Computed values

PBEsol run on gray antimony (Sb), biaxially strained by +1.2% in the (0001) plane finished: E_strained − E_unstrained = 2.580 meV per atom, direction-averaged in-plane stress σip (positive for tension) = 1.150 GPa
PBEsol run on AgLi4F5 in I4/mmm finished: hole effective mass (harmonic mean over directions) = 0.983 m_e
LDA run on MnS2 in Fd-3m (remark: doubtful: it includes the strain energy of another functional's geometry) finished: formation energy from the elements = -0.62 eV per atom [lab value: MnS2 (hauerite, Pa-3): formation enthalpy -223.8 kJ/mol (298 K)]
RPBE run on YHf2 in R-3m finished: calculated band-gap energy = 0.00 eV
PBE run on HfN in P6_3/mmc, pressurized to 15 GPa (remark: doubtful) finished: Fermi-surface average of vF = 5.218 10⁵ m/s
PET-OMAD-S (machine-learned potential) run on VNbMo2 in P2/m finished: lowest optical-branch frequency at the BZ center (negative for an imaginary mode) = 174.8 cm^-1
optB88-vdW run on C in Fmmm, +1% uniaxial strain along [100] (remark: without LO-TO splitting) finished: ω_max(Γ) = 1540 cm^-1 [lab value: C (Fmmm): highest zone-centre phonon 1584 cm⁻¹ (nanostructure, Raman)]
r2SCAN run on bcc Ni (remark: doubtful: the cell is unstable against strain in DFT) finished: C11 = 155.3 GPa, C12 = 242.1 GPa, C44 = 170.8 GPa
PBE run on CuCl2, freestanding sheet, uniaxial strain of -3% in the sheet plane, transverse to the shortest primitive vector (remark: doubtful) finished: a = 3.288 Å
PBEsol run on ScLuLa2O6 in P-6m2 finished: density ρ = 6.440 g/cm3, mean distance to the closest neighbouring atom = 2.166 Å, a = 3.765 Å, c-axis length = 12.47 Å, average of the 6 shortest interatomic distances from the La site = 2.406 Å
LAK run on ordered MoS0.5Se1.5, freestanding sheet, uniaxial strain of -1.5% parallel to the shortest primitive vector (remark: doubtful) finished: IP = 5.40 eV
PBE+D3(BJ) run on HfVSSe3 in P3m1, uniaxially strained by +1% along [11-20] finished: volume = 21.1 Å³ per atom